First-principles data

Formula; Space group; System; expt.; Theory; Remark; Result
In3GaSb4 (indium gallium antimonide); #121; -; -; HSE06; -; formation energy per atom -0.23 eV/atom
Zr2CSb; #194; -; -; LDA; -; cell volume per atom 17.2 Å³ per atom
low cristobalite (silica); -; -0.5% biaxial strain in the (001) plane; -; PBEsol; -; lowest Γ-point phonon frequency excluding acoustic modes (imaginary reported as negative) 37.04 1/cm
ferroelectric orthorhombic hafnium oxide; -; -1% biaxial strain in the (001) plane; unstrained HfO2 (phase not stated): band gap = 6.0 eV; TPSS; -; calculated energy band gap 4.48 eV
GaIn5P4Sb2; #21; -; -; B1WC; -; calculated E_g (direct) 0.602 eV
HfRuVSi2 (hafnium ruthenium vanadium silicide); #119; -; -; MACE-MPA-0 (machine-learned potential); -; bulk modulus B 183 GPa
Ni-Cu-In compound NiCuIn; #74; -; -; PBEsol; -; cell volume per atom 16.2 Å³ per atom
YInS2 (yttrium indium sulfide); #166; -; -; HSE06; -; cell volume per atom 25.8 Å³ per atom
La-Ni-Sn compound La2NiSn3; #25; -; -; HSE06; -; formation energy per atom -0.73 eV/atom
SrBaH3Br; #12; -; -; optPBE-vdW; -; "hole conductivity effective mass (directional harmonic mean) 0.409 m0; alloy formation enthalpy from the P-3m1 parent compounds Ba2H3Br and Sr2H3Br 6.483 meV atom⁻¹"
Si3CGe2; #119; -1.2% uniaxial strain along [110]; -; r2SCAN; -; "length of lattice vector a 3.607 Å; unit-cell edge length c 15.67 Å; density 3.936 g cm⁻³; mean nearest-neighbour distance 2.188 Å; minimum first-shell coordination distance d_min of C 2.059 Å; largest C–ligand distance in the first coordination shell 2.059 Å"
Al2SSe2; #9; +2% biaxial strain in the (010) plane, other dimensions held; -; TASK; -; calculated E_g (direct) 4.436 eV
Ca-Pt-Ag compound Ca6PtAg; #38; -; -; LDA; -; calculated energy band gap 0.00 eV
CdBeSeTe; #25; +1.5% biaxial strain in the (100) plane; -; r2SCAN; without LO-TO splitting; highest phonon wavenumber at q = 0 (without LO–TO splitting) 450 1/cm
B2 rhodium aluminide; #221; -2% uniaxial strain along [110]; -; vdW-DF-cx; -; "D(E) averaged from about 0.2 eV below to about 0.2 eV above E_F 0.327 states/eV per atom; ⟨v_F⟩ 5.163 10⁵ m/s; strain energy 4.178 meV atom⁻¹; applied uniaxial stress (σ > 0 for tension) -5.120 GPa"
PdNiSi (palladium nickel silicide); #129; -; -; PBEsol; -; cell volume per atom 12.4 Å³ per atom
Nb-Rh compound Nb2Rh; #140; -; -; PBEsol; -; cell volume per atom 16.7 Å³ per atom
SrZnO2; R-3m; -; SrZnO2 (Pnma): band gap = 3.95 eV (nanostructure, optical absorption edge); WC; -; calculated E_g (direct) 2.439 eV
ScAuZnAl; F-43m; -; -; PET-OMAD-S (machine-learned potential); -; formation energy per atom -0.56 eV/atom
Mg2Zn3STe4; R3m; +0.5% biaxial strain in the (11-20) plane; -; PBEsol; without LO-TO splitting; highest phonon wavenumber at q = 0 (without LO–TO splitting) 352 1/cm
RbBa2TaO5 (rubidium barium tantalum oxide); #71; -0.8% biaxial strain in the (010) plane; -; r2SCAN; -; "lowest Γ-point phonon frequency excluding acoustic modes (imaginary reported as negative) 59.10 1/cm; mean high-frequency relative permittivity 3.870; isotropically averaged refractive index n(λ → ∞) 1.967"
Nb6NiAu; Pm-3; -; -; SevenNet-l3i5 (machine-learned potential); -; formation energy per atom -0.05 eV/atom
Ti-Au-Al compound TiAuAl; #187; -; -; GAM; -; formation energy per atom -0.22 eV/atom
Pd6Ag2B (palladium silver boride); #225; -; -; r2SCAN; -; resistivity ρ at 300 K 2.9 μΩ cm
silver dicyanamide; #62; -; -; B1WC; -; calculated energy band gap 4.84 eV
4H-silicon carbide; -; at 5 GPa; SiC (R3m) at ambient pressure: volume = 10.33 Å³/atom (diffraction); PBEsol; -; cell volume per atom 10.1 Å³ per atom
Ba-Ag-Ga compound BaAgGa3; #107; +1.6% biaxial strain in the (001) plane; -; optB88-vdW; -; cell volume per atom 24.4 Å³ per atom
La-Lu-Ni-Cu compound LaLuNiCu; #38; -; -; PET-OMat-S (machine-learned potential); -; bulk modulus B 62 GPa
Zn3Hg2S3Te2; #160; -; -; PET-OMAD-S (machine-learned potential); -; lowest Γ-point phonon frequency excluding acoustic modes (imaginary reported as negative) 20.76 1/cm
Mg-Ir-Ga compound MgIrGa; #107; -1% biaxial strain in the (001) plane; -; rSCAN; -; calculated energy band gap 0.00 eV
Ga2ZnS2Te2; #5; -; -; r2SCAN+D3(BJ)-ATM; -; average electron effective mass 0.25 m0
HfSeH2; #166; -3% biaxial strain in the (0001) plane; -; MACE-MPA-0+D3(BJ) (machine-learned potential); -; cell volume per atom 11.8 Å³ per atom